DFT results

crystal  symmetry  case  measured  functional  remark  largest on-site spin moment [μ_B]
hexagonal Br2HK  P6_3/mmc, no. 194  neutral Br vacancy defect (VBr), 32-site supercell  -  PBEsol  doubtful: two programs disagree under PBEsol  0.491
La2ZnCrO6  R-3  (11-20) surface, 5.5 Å film  -  HSEsol  doubtful: the result may have an error that comes from the set-up or the analysis  1.685
orthorhombic iron vanadate (FeVO4)  Pnc2, no. 30  -  FeVO4 (P-1): ordered moment 4.51 μB (for Fe, the largest of three sites, along the ellipse's major axis, at 2 K, by neutron diffraction)  N12  not the ground state  3.764
trigonal HfSe8SnZr2  P-3m1, no. 164  vanadium on the Hf site, 1-in-4 replacement  -  r2SCAN+D3(BJ)  -  1.611
monoclinic barium iridate  C2/m, no. 12  -  -  HSE06  -  0.661
tetragonal O4PbTi  I4_1md, no. 109  neutral Ti vacancy defect (VTi), 24-site supercell  -  PBEsol  -  0.506
cubic BMn2Rh6  Fm-3m, no. 225  neutral B interstitial (B_i), 36-site supercell  -  PBEsol  doubtful: the result may have an error that comes from the set-up or the analysis  3.535
monoclinic F6Mn2Sr  C2/m, no. 12  -  -  r2SCAN  not the ground state  4.367
Cl6Cs2NaTi  -  (110) thin film, about 11 Å thick, with bromine in place of the outermost chlorine  -  r2SCAN  -  0.887
rhombohedral CdO3Pb  R-3, no. 148  N on the O site (NO), 1-in-18 replacement  -  r2SCAN  doubtful: two programs disagree under PBEsol  0.806
monoclinic Fe2KRbSe4  C2, no. 5  -  -  r2SCAN+rVV10  -  3.392
tetragonal nickel tantalate (NiTa2O6)  P4_2/mnm, no. 136  (100) surface plane, d_slab = 4.7 Å  -  HSE06  -  1.740
(100) orthorhombic Li2O6RuSn surface  Pnn2, no. 34  d_slab = 4.9 Å  -  vdW-DF  -  0.000
monoclinic CaCl6CsMn  C2, no. 5  -  -  r2SCAN+rVV10  -  3.758
MnPO4  Pnma  -  -  WC  not the ground state  3.635
Ba4MgCuGe4O14  P-4  -  -  HSE06  -  0.773